Compound	Space group	Case	observed	Method	Remark	Result
Bi₇La₃	Cmmm	-	-	r²SCAN+rVV10	-	computed Eg 0.00 eV
Ti₄CN	P2₁/c	-	-	r²SCAN+rVV10, from the optical spectrum	-	conduction-electron plasma energy 3.51 eV
MgTi2O4	Cmcm	-	-	G₀W₀@r²SCAN	-	reduction in band dispersion at EF by G₀W₀ corrections to r²SCAN 7 %; occupied band width W_occ (G0W0 starting from r²SCAN) 1.95 eV; quasiparticle renormalization factor Z at EF from G₀W₀ on top of r²SCAN 0.524
BiSc₂Se	R3̄m	-	-	DFT (r2SCAN)	-	resistivity ρ at 300 K 45.5 μΩ-cm
ThSiTe	I4/mmm	-	-	DFT (r2SCAN)	-	enthalpy of formation -1.01 eV atom⁻¹
SrLa2Ga6	P6/mmm	(11-21) surface	-	DFT (r2SCAN)	-	surface energy γ 0.92 J/m2
CaNi(CO3)2	R-3	-	-	r²SCAN+U	the magnetic order is undecided	site magnetic moment (max.) 1.73 μ_B; volume magnetization μ0M 0.22 T; energy of the lowest non-ferromagnetic order relative to the ferromagnetic state 0.0 meV per magnetic atom
As₂SeS₂ (110)	P2₁/c	-	-	r²SCAN+rVV10	-	surface energy γ 0.26 J/m2
SrNaP	P6̄2m	-	-	PBEsol, with HSE06's band energies	-	acoustic-phonon resistivity share ρac/ρ for electrons (nearest 5%) 0.00 %; electron momentum scattering time 28 fs; μn from full matrix elements, maximum over axes 260 cm2/V·s; thermopower magnitude at an electron density of 10¹⁸ cm⁻³ from the same model 260 μV K⁻¹; HSE06 electron DOS effective mass 0.22 m₀; basal-plane electron mobility (tetragonal, trigonal or hexagonal crystal) 180 cm2/V·s
cubic VSrO₃	-	-	-	Meep, on r²SCAN+U	-	wire-grid PER at 365 nm 8.2 dB; wire-grid polarizer transmittance at 365 nm 74 %
InCu₃O₆	Cmmm	-	-	r²SCAN+U	-	ρ_calc 6.40 g/cm3; energy relative to the most stable decomposition products 112 meV atom⁻¹
LiNiSnO4	Imma	-	-	Boltzmann equation in r²SCAN+U	without scattering by spins	ratio of maximum to minimum directional lattice thermal conductivity at 300 K from the Boltzmann transport equation with r2SCAN+U 1.32; lowest directional κL at 300 K (r2SCAN+U, phonon BTE) 8.93 W/(m·K); average lattice thermal conductivity at 300 K from the Boltzmann transport equation with r2SCAN+U 10.16 W/(m·K); average κ_lat (r2SCAN+U, 300 K, grain size 20 nm) 3.92 W/(m·K)
NiMnAs	Pnma	-	-	DFT (r2SCAN)	-	ratio of the second-largest to the largest principal plasma energy 0.78; flat-surface solar absorptance 46 %; luminous transmittance in daylight (10 nm film) 26.6 %; Q_LSP (−ε′/ε″) at 555 nm 0.00; reflectivity at 555 nm 49 %; reflectance contrast between polarisations at 555 nm 6 points
delafossite CuLaO₂	R3̄m	temperature: 300, mass of: Cu, mass: 197.0	-	Boltzmann equation in the hybrid HSE06, with Cu's mass set to 197	-	average lattice thermal conductivity at 300 K from the Boltzmann transport equation (HSE06, mass of one element changed) 14.01 W/(m·K); lattice thermal conductivity along the most conductive direction at 300 K from the Boltzmann transport equation (HSE06, atomic mass of one element changed) 20.82 W/(m·K); HSE06 Boltzmann-transport lattice thermal conductivity κl along the poorest-conducting direction at 300 K after mass substitution on one element 10.61 W/(m·K); κph along the most conductive direction divided by κph along the least conductive at 300 K (Peierls–Boltzmann equation, HSE06, one element's mass artificially changed) 1.96; mean lattice thermal conductivity κl at 300 K from HSE06 Boltzmann transport, with all elements monoisotopic and one assigned a different mass 14.42 W/(m·K); mean frequency-normalised phonon broadening at 300 K from HSE06 Boltzmann transport with one element's atomic mass artificially changed 2.69 %
WTa₅	C2/m	-	-	revTPSS	-	enthalpy of formation -0.03 eV atom⁻¹
Co₆LaSi₄	P6̄m2	-	-	DFT (r2SCAN)	-	enthalpy of formation -0.43 eV atom⁻¹
Cd3BeSe4	P-43m	-	-	hybrid DFT (HSE06)	-	computed smallest direct gap 2.07 eV
V₂TiC₂	R3̄m	-	-	DFT (r2SCAN)	-	enthalpy of formation -0.74 eV atom⁻¹
MgAgF₃	Pnma	-	-	r²SCAN+rVV10	-	enthalpy of formation -2.80 eV atom⁻¹
Fe₄Mn (117)	Fmmm	-	-	DFT (r2SCAN)	-	work function φ 4.33 eV
SnZn₂SiAs₄	I4̄	-	-	DFT (r2SCAN)	-	highest principal lattice thermal conductivity (LTC) at 300 K from an r2SCAN phonon BTE calculation 15.11 W/(m·K)
Hg₃K₂Ge₂Se₈	Aea2	-	volume 28.50 Å³/atom (diffraction)	DFT (r2SCAN)	-	V/N 30.0 Å3/atom
La2B4O9	P-1	-	-	DFT (r2SCAN)	-	Debye average elastic wave velocity (vm) 4.28 km s⁻¹; highest acoustic velocity v_max over all propagation directions 7.94 km s⁻¹; slowest speed of sound in any crystal direction 3.19 km s⁻¹; characteristic acoustic impedance of the polycrystalline material 34.8 MRayl; minimum lattice thermal conductivity at 300 K (Cahill model) 1.37 W/(m·K)
Ir₃Y₂Si (011̄2)	R3̄m	-	-	DFT (r2SCAN)	-	surface energy γ 1.66 J/m2